1. Bi2Ca3Ba3SbH3 [R32]: MACE-MPA-0 (machine-learned potential) lowest optical phonon at the zone centre (negative if imaginary) 40.35 cm⁻¹
2. Bi2SnAu2 [P21/m]: optB88-vdW density of states within about 0.4 eV of the Fermi level 0.429 states/eV per atom
3. CdAu [Pnma]: DFT-PBEsol density of states within about 0.2 eV of the Fermi level 0.275 states/eV per atom
4. BaSrBiBr [R-3m]: optB88-vdW volume 41.9 Å³/atom
5. Cu3Ir2Pt [P-6m2]: DFT-r2SCAN volume 13.3 Å³/atom
6. Al2GaPN2 [P3m1]: DFT-HSE06 density of states within about 0.2 eV of the Fermi level 0.039 states/eV per atom
7. cesium tungstate [I-42m]: HSE12 lowest optical phonon at the zone centre (negative if imaginary) 37.95 cm⁻¹
8. Al2GaBN4 [I-42m]: LC-ωPBE theoretical band gap 9.49 eV
9. GaBNP [P3m1], under biaxial strain of -1.2% in the (0001) plane: DFT-PBEsol (remark: without LO-TO splitting) highest zone-center phonon 896 cm-1
10. Al2MnNb [Imm2]: DFT-HSE06 lattice constant a 4.279 Å, lattice constant b 4.283 Å, lattice constant c 6.053 Å, density 6.042 g/cm³, mean distance to the nearest neighbour 2.619 Å, mean distance from Nb to its 8 nearest neighbours 2.621 Å
11. Al3GaPSb3 [Cm]: DFT (LDA) volume 26.3 Å³/atom
12. BiSAt [P21/m], +1.5% [100] uniaxial strain: PBE0 theoretical smallest direct gap 2.721 eV
13. InGaAlN3 [Pmm2]: r²SCAN+D4 (remark: doubtful: it includes the strain energy of another functional's geometry) formation energy -0.83 eV/atom
14. Ge7Si [Cm]: DFT-r2SCAN shortest distance from Ge to its first shell of neighbours 2.403 Å, longest distance from Ge to its first shell of neighbours 2.465 Å
15. Cr4La2Si3GeC2 [I4mm]: MACE-MPA-0 (machine-learned potential) elastic Debye temperature 501.7 K
16. Ga3Al3P2Sb4 [P3m1]: LAK (remark: doubtful: it includes the strain energy of another functional's geometry) formation energy -0.26 eV/atom
17. GaAg2BO4 [I-4]: SevenNet-0 (machine-learned potential) volume 11.7 Å³/atom
18. InAuRa2O4 [P4/mmm], under biaxial strain of +0.75% in the (110) plane: r²SCAN+D3(BJ) theoretical band gap 1.82 eV
19. tungsten trioxide [P-421m], under biaxial strain of +1.5% in the (001) plane: B3LYP (remark: without LO-TO splitting) highest zone-center phonon 1044 cm-1
20. PtCd [P4/mmm]: HSE12 theoretical band gap 0.00 eV
21. Sn2Ca4SeS7 [Pm]: DFT-r2SCAN theoretical band gap 0.98 eV
22. CaSr3S2O2 [Cmmm]: DFT-PBEsol theoretical band gap 2.10 eV
23. Ca2SSe [R-3m], -0.75% [0001] uniaxial strain: DFT-r2SCAN volume 24.6 Å³/atom
24. ScAlN2 [P3m1], -0.75% uniaxial strain along [11-20]: DFT-HSE06 theoretical band gap 4.40 eV
25. Pb2SeTe [Pmm2], +1.6% [010] uniaxial strain: MN15-L theoretical smallest direct gap 0.678 eV [measured: unstrained PbSe0.5Te0.5 (alloy, Fm-3m): band gap 0.3 eV (300 K, optical gap)]
26. Rb2NaKSe2 [P4mm]: DFT-HSE06 theoretical band gap 2.21 eV
27. In4NP2As [Pmm2]: OFR2 formation energy -0.19 eV/atom
28. Hg2AsI2 [P-1], 6 GPa: r²SCAN+D3(BJ) lattice constant a 6.552 Å, lattice constant b 7.019 Å, lattice constant c 7.204 Å, density 8.709 g/cm³, mean distance to the nearest neighbour 2.580 Å, shortest distance from I to its first shell of neighbours 2.732 Å
29. delafossite RhCuO2 [R-3m]: DFT-PBEsol volume 11.5 Å³/atom [measured: volume 11.71 Å³/atom (diffraction)]
30. MoV3Si2 [Fmm2]: DFT-r2SCAN density of states within about 0.2 eV of the Fermi level 0.978 states/eV per atom, Drude plasma energy (mean over directions) 3.641 eV, resistivity times mean free path, ρλ (mean over directions) 10.38 10⁻¹⁶ Ω m²
31. La6SbAs3Se2 [C2]: r²SCAN+SOC theoretical band gap 0.00 eV
32. PtPb4S4Se [R-3m]: DFT-HSE06 (remark: doubtful) density of states within about 0.2 eV of the Fermi level 0.267 states/eV per atom